DFT results

When LiRu4B4 (space group P42/n, no. 86) (nonmagnetic calculation) is calculated with r²SCAN, the enthalpy of formation is -0.25 eV atom⁻¹.
When T-phase BFO is calculated with r2SCAN+rVV10, the V/N is 13.0 Å³ per atom. Experiment gives BiFeO3 (R3c) a volume of 12.40 Å³/atom (10 K, diffraction).
When CoMnIn2O6 (space group R3) is calculated with r2SCAN+U, the mass per unit volume is 6.59 g cm⁻³ and the energy relative to the most stable decomposition products is 50 meV atom⁻¹.
When RbAuF2 (space group Pa-3) is calculated with r²SCAN, the elastic shear modulus is 6 GPa and the Young's modulus is 15 GPa.
We ran PBE on diarsenic trioxide (space group P42/mbc, no. 135) and found that its net spin moment is 0.00 μB per atom.
When AuV2F3 (space group I4/mmm, no. 139) is calculated with r2SCAN+U, the mass per unit volume is 5.88 g cm⁻³, the energy relative to the most stable decomposition products is 665 meV atom⁻¹ and the electronic DOS g(EF) is 0.64 per eV per atom.
We ran PBE on TaNb4Si3 (space group I4/mcm, no. 140) and found that its V/N is 16.2 Å³ per atom.
When Cs4CuAuSb2 (space group C2/m, no. 12) is calculated with r2SCAN+rVV10, the enthalpy of formation is -0.52 eV atom⁻¹.
When Rb3CuPb4 (space group Pmmn) is calculated with r2SCAN+rVV10, the net spin moment is 0.00 μB per atom.
We ran r2SCAN+U on nickel(IV) oxide (space group Pnnm, no. 58) and found that its mass per unit volume is 5.67 g cm⁻³ and its electronic DOS g(EF) is 0.50 per eV per atom.
We ran r2SCAN+rVV10 on Ba4NI2Cl3 (space group C2, no. 5) and found that its enthalpy of formation is -2.17 eV atom⁻¹.
We ran r2SCAN+rVV10 on ThTiI6 (space group R3, no. 146) (remark: the magnetic order is undecided) and found that its largest atomic magnetic moment is 1.57 μB, its saturation magnetisation μ_0M_s is 0.00 T and its FM stabilisation energy against the most favourable competing order is 0.0 meV per magnetic atom.
We ran PBE on Cs6RbPdTe2 (space group P-1) and found that its V/N is 61.2 Å³ per atom.
When Ba6Ni2O9 (space group I4/m, no. 87) (pH: 14) is calculated with a Pourbaix diagram (r2SCAN+U, with tabulated energies of ions and oxides), the Pourbaix decomposition energy at pH 14 and 1.23 V is 0.51 eV atom⁻¹, the fraction of non-O, non-H atoms dissolved or released as gas at pH 14 and 1.23 V is 100 % and the volume ratio of oxygen-containing solid products to the parent phase at pH 14 and 1.23 V is 0.0.
When Zr5OsSb3 (space group P63/mcm, no. 193) is calculated with r²SCAN, the enthalpy of formation is -0.69 eV atom⁻¹.
When HoIr2B2 (space group Fddd, no. 70) is calculated with PBE, the bulk elastic modulus is 199 GPa.